Q: What does r2SCAN give for orthorhombic SnSeO5 (space group No. 62)?
A: The electron effective mass m* is 0.31 mₑ.

Q: What does PBE give for tetragonal La2PtO4 (space group No. 139)?
A: The atomic volume is 15.4 Å³/atom.

Task: estimate the LDA result for hexagonal B2NP (space group No. 187).
Answer: enthalpy of formation 0.06 eV per atom

Q: What does MACE-MPA-0 (machine-learned potential) give for monoclinic In3N2P (space group No. 8) (sheared by +1.8% between the [001] and [010] axes)?
A: The elastic strain energy is 0.532 meV/atom and the τ is 0.501 GPa.

Task: estimate the PBEsol result for SiWO5 (space group Amm2).
Answer: enthalpy of formation -2.13 eV per atom

Task: estimate the SevenNet-0+D3(BJ) (machine-learned potential) result for monoclinic Cu2Cd3Sn3O8 (space group No. 5) (remark: doubtful: it relaxed to a cell whose proportions differ from the given one's by over 8%; without LO-TO splitting).
Answer: highest Γ-point phonon frequency 598 cm^-1

Q: What does PBEsol give for InGaNSb (space group P3m1)?
A: The length of lattice vector a is 3.875 angstrom, the unit cell dimension c is 6.588 angstrom, the crystal density is 6.208 g/cm^3, the average nearest-neighbour interatomic distance is 2.183 angstrom, the shortest center-to-vertex distance in the Ga coordination polyhedron is 1.933 angstrom and the distance from Ga to its farthest first-shell neighbor is 1.933 angstrom.

As measured, W0.5Mo0.5SSe (alloy, P63/mmc) has an optical gap of 1.74 eV (nanostructure, UV-Vis absorbance).
Q: What does TASK give for trigonal ordered W0.5Mo0.5SSe (space group No. 156)?
A: The calculated band gap is 0.91 eV.

Q: What does PET-OMAD-S (machine-learned potential) give for monoclinic GeSiN2O (space group No. 4)?
A: The atomic volume is 12.9 Å³/atom.

Q: What does HSE06 give for monoclinic Cu3In2AlO6 (space group No. 12) (+3% equibiaxial strain in (001))?
A: The calculated minimum vertical band gap is 2.634 eV.

Experimentally, unstrained BaTiO3 (Amm2) has a volume of 12.87 Å³/atom (diffraction).
Q: What does MACE-MPA-0 (machine-learned potential) give for orthorhombic perovskite BaTiO3 (+2% equibiaxial strain in (001))?
A: The atomic volume is 13.9 Å³/atom.

Task: estimate the PBEsol+D3 result for SiS2-type BeCl2 (+2.4% equibiaxial strain in (001)).
Answer: hole effective mass mh* harmonically averaged over directions 3.334 mₑ

Task: estimate the PBEsol result for orthorhombic Ga3P2As (space group No. 44).
Answer: hole effective mass mh* harmonically averaged over directions 0.184 mₑ, polycrystalline shear modulus in the Voigt-Reuss-Hill approximation 49.82 GPa, Young's modulus (Voigt–Reuss–Hill average) 123.7 GPa, Hill-averaged Poisson ratio 0.241 and Vickers hardness HV from an empirical formula 7.522 GPa

Q: What does rigid-ion Morse (force field) give for monoclinic SnSi2O6 (space group No. 5) (+1.6% equibiaxial strain in (001))?
A: The elastic strain energy is 1.343 meV/atom and the average in-plane stress (σxx + σyy)/2 (tensile > 0) is 0.905 GPa.

Task: estimate the PBE+D3(BJ) result for InGaAsSb (space group R3m) (-1% biaxial strain in the (0001) plane).
Answer: DOS within ~0.2 eV of EF 0.098 states/eV per atom

Task: estimate the RPBE result for orthorhombic ordered Sn0.25Ge0.25Si0.5O2 (space group No. 47).
Answer: calculated band gap 1.60 eV

Q: What does rSCAN give for orthorhombic ordered Si0.5Ge0.25Sn0.25 (space group No. 25)?
A: The calculated band gap is 0.00 eV.

Task: estimate the PBEsol result for orthorhombic Nb3Mo3AgAl (space group No. 25) (uniaxial [010] strain of +1.2%).
Answer: atomic volume 16.2 Å³/atom

Task: estimate the HSE06 result for 1T-HfS2 (space group No. 164).
Answer: calculated minimum vertical band gap 2.690 eV

Q: What does PBE give for orthorhombic LiSn3O4 (space group No. 65) (under an applied pressure of 20 GPa)?
A: The DOS within ~0.2 eV of EF is 0.257 states/eV per atom.

In the lab, unstrained RbI (NaCl structure, Fm-3m) shows a band gap of 6.3 eV.
Task: estimate the PW91 result for B2 RbI (-1% equibiaxial strain in (001)).
Answer: calculated minimum vertical band gap 3.852 eV

Task: estimate the LDA result for cubic AuMn (space group No. 221) (remark: not the ground state).
Answer: atomic volume 15.0 Å³/atom

Task: estimate the PBE result for monoclinic AgGaB4C4 (space group No. 10).
Answer: crystal density 4.213 g/cm^3, average nearest-neighbour interatomic distance 1.688 angstrom, length of lattice vector a 4.729 angstrom, unit cell dimension b 2.778 angstrom, unit cell dimension c 8.215 angstrom and conventional unit-cell parameter β 100.8 deg

Q: What does rigid-ion Morse (force field) give for monoclinic ordered Sn0.25Si0.75O2 (space group No. 5) (+2% equibiaxial strain in (001))?
A: The elastic strain energy is 1.117 meV/atom and the average in-plane stress (σxx + σyy)/2 (tensile > 0) is 0.565 GPa.

Task: estimate the PBEsol result for Ag5NiSn2 (space group Pm).
Answer: mean bond length between the Ni site and its 12 nearest neighbours 2.868 angstrom

Q: What does r2SCAN+D3(BJ) give for HfZrTi2Se8 (space group P3m1) (+2% biaxial strain in the (0001) plane, other dimensions held)?
A: The calculated minimum vertical band gap is 0.273 eV.

Task: estimate the PBEsol result for tetragonal Zn2HgSeTe2 (space group No. 119).
Answer: elastic constant C33 67.44 GPa, elastic constant C44 28.20 GPa, Hill-averaged Poisson ratio 0.323, polycrystalline longitudinal sound velocity 3.460 km/s, aggregate shear-wave velocity VS 1.771 km/s and θD^el 194.4 K

Q: What does SevenNet-0 (machine-learned potential) give for VNbO4 (space group Cmmm)?
A: The energy relative to the Pc phase is 11.27 meV/atom.

Q: What does r2SCAN give for GeScSbSe2Te2 (space group I-4m2) (-1.2% uniaxial strain along [001])?
A: The elastic strain energy is 1.693 meV/atom and the longitudinal stress in uniaxial tension (+) or compression (−) is -1.584 GPa.

Task: estimate the r2SCAN result for rhombohedral FePdSi4 (space group No. 166) (-2.25% equibiaxial strain in (0001)) (remark: doubtful).
Answer: elastic strain energy 15.11 meV/atom

Q: What does PBEsol give for a nanosheet of TiSnS4?
A: The DOS within ~0.2 eV of EF is 0.140 states/eV per atom.

Q: What does PET-OMat-S (machine-learned potential) give for rhombohedral SbBN2 (space group No. 160)?
A: The lowest zone-centre optic mode frequency (negative when imaginary) is 182.6 cm^-1.